Calculated properties

Q: What does r2SCAN meta-GGA give for tetragonal Al$_{2}$RuCu$_{2}$ (space group #139)?
A: The volume is 12.7 Å³/atom.

Q: What does MACE-MPA-0 (machine-learned potential) give for monoclinic SbGaO$_{3}$ (space group #8)?
A: The lowest optical phonon at the zone centre (negative if imaginary) is 140.6 cm⁻¹.

Q: What does r2SCAN meta-GGA give for FePd5Sb (space group P4/mmm) (-2.25% uniaxial strain along [110], other dimensions held)?
A: The magnetic moment is 0.00 μB/atom.

Q: What does r2SCAN meta-GGA give for CrCoGe (space group P63/mmc) (remark: doubtful)?
A: The volume is 12.6 Å³/atom.
As measured, CrCoGe (P63/mmc) has a volume of 12.43 Å³/atom (300 K, diffraction).

Q: What does PET-OMat-S (machine-learned potential) give for hexagonal Na$_{6}$CrS$_{4}$ (space group #186)?
A: The volume is 22.1 Å³/atom.

Q: What does r²SCAN-L give for trigonal Co$_{2}$Pt (space group #164)?
A: The density of states within about 0.2 eV of the Fermi level is 0.832 states/eV per atom, the mean Fermi velocity is 4.002 10⁵ m/s, the spin polarisation near the Fermi level is -61.23 % and the largest spin moment on one atom is 1.848 μB.

Q: What does SevenNet-l3i5 (machine-learned potential) give for tetragonal AuAlTeSe (space group #99)?
A: The volume is 23.3 Å³/atom.

Task: estimate the SCAN result for MnP-type zirconium monotelluride ([010], [001] shear strain component = +3%).
Answer: density of states within about 0.2 eV of the Fermi level 0.397 states/eV per atom

Task: estimate the optPBE-vdW result for trigonal KZnInCl$_{6}$ (space group #149).
Answer: elastic Debye temperature 191.5 K

Q: What does PBEsol+SOC give for tetragonal FePt$_{2}$Ni (space group #123)?
A: The density of states within about 0.2 eV of the Fermi level is 1.201 states/eV per atom, the largest spin moment on one atom is 2.803 μB and the largest orbital moment on one atom, in size is 0.064 μB.

Q: What does optB88-vdW give for triclinic CoNiV$_{4}$Se$_{8}$ (space group #2) (under 15 GPa)?
A: The density of states within about 0.4 eV of the Fermi level is 0.659 states/eV per atom.

Task: estimate the sX-LDA result for Ga2TeS (space group R3m) (-3% uniaxial strain along [1-100], other dimensions held).
Answer: theoretical band gap 0.89 eV

Q: What does DFT (PBEsol) give for hexagonal Lu$_{6}$PdIn$_{2}$ (space group #189) (at the lattice parameters of Y$_{6}$PdIn$_{2}$)?
A: The density of states within about 0.2 eV of the Fermi level is 1.264 states/eV per atom.

Task: estimate the HSE06 hybrid DFT result for tetragonal CuPN$_{2}$ (space group #122) (biaxial ε$_{∥}$ = -1.2%, (001) plane).
Answer: volume 9.5 Å³/atom

Q: What does PET-OMAD-S+D3(BJ) (machine-learned potential) give for monoclinic C$_{2}$H$_{6}$Zn (space group #14)?
A: The volume is 8.6 Å³/atom.
In the lab, it shows a volume of 10.61 Å³/atom (150 K, diffraction).

Task: estimate the GW (G0W0 from PBEsol) result for CuAu-ordered InGaP2 (space group P-4m2) (+1.2% biaxial strain in the (001) plane).
Answer: theoretical smallest direct gap 1.529 eV
Experimentally, unstrained Ga0.5In0.5P (alloy, F-43m) has a band gap of 1.98 eV.